According to MS2, AlB2-type ZrB2 [P6/mmm] has a cell volume per atom of 10.2 Å^3/atom. Measurements on it find a volume of 10.18 Å³/atom (diffraction). At the DFT-r2SCAN level, chalcopyrite CdSnP2 [I-42d] shows a cell volume per atom of 25.5 Å^3/atom. According to vdW-DF2, cubic CdS₄Tm₂ [Fd3̄m] has a cell volume per atom of 26.4 Å^3/atom. According to optB88-vdW, orthorhombic Ca₂Ge [Pnma] has a cell volume per atom of 27.3 Å^3/atom. When Ca2Ge (P63mc) is measured, the volume is 31.39 Å³/atom (diffraction).